Calculated properties

Crystal, Symmetry, System, Functional, Result, experiment
NbAu₄, I4/m, -, r²SCAN-L, density of states within about 0.2 eV of the Fermi level 0.964 states/eV per atom, -
CoPt₂Ge₄, C2/m, -, optPBE-vdW, density of states within about 0.2 eV of the Fermi level 0.341 states/eV per atom, -
ScPt₅P, P4/mmm, -, r²SCAN, density of states within about 0.2 eV of the Fermi level 0.194 states/eV per atom; shear modulus (Hill average) 79.49 GPa; Young's modulus (Hill average) 213.4 GPa; elastic constant C11 320.6 GPa; elastic constant C12 209.1 GPa; elastic constant C13 149.7 GPa, -
In₂AlSe₄, I-4, ε_biax = +1.5% in the (001) plane, MGGAC, density of states within about 0.2 eV of the Fermi level 0.345 states/eV per atom, -
Fe₃Co₃Ni₄, P3m1, -, LDA, density of states within about 0.2 eV of the Fermi level 1.394 states/eV per atom; spin polarisation near the Fermi level -23.51 %; largest spin moment on one atom 1.953 μB, -
Ag₅Si, Amm2, +2% axial strain in the [100] direction, SCC-DFTB (tight binding), "density of states within about 0.2 eV of the Fermi level 0.385 states/eV per atom; energy relative to the unstrained cell 2.237 meV/atom; uniaxial stress, positive in tension 1.892 GPa", -
MnFe4Co4Ni, P4mm, +3% uniaxial strain along [110], GAM, density of states within about 0.2 eV of the Fermi level 1.006 states/eV per atom; spin polarisation near the Fermi level -64.99 %; largest spin moment on one atom 3.115 μB, -
Fe₃CoAl₄, P4/mmm, -, LDA, density of states within about 0.2 eV of the Fermi level 0.900 states/eV per atom; spin polarisation near the Fermi level -62.47 %; largest spin moment on one atom 0.681 μB, -
MgTa₂B₆, P6/mmm, -, HSE06, density of states within about 0.2 eV of the Fermi level 0.115 states/eV per atom, -
L21 TaCo₂Al, -, ε_biax = -2% in the (110) plane, r²SCAN+SOC, "density of states within about 0.2 eV of the Fermi level 0.205 states/eV per atom; largest spin moment on one atom 1.132 μB; largest orbital moment on one atom, in size 0.045 μB", unstrained TaCo2Al (Fm-3m): ordered moment = 0.75 μB (for Co)
TlGaSTe, P3m1, "ε_biax = +3% in the (0001) plane, all other strains zero", r²SCAN+D3(BJ), "density of states within about 0.2 eV of the Fermi level 0.068 states/eV per atom; energy relative to the unstrained cell 12.46 meV/atom; mean in-plane stress, positive in tension 2.264 GPa", -
Mg₄ZnGa, P4/mmm, "uniaxial ε_[100] = +3%, ε_⊥ = 0", optB88-vdW, density of states within about 0.2 eV of the Fermi level 0.384 states/eV per atom, -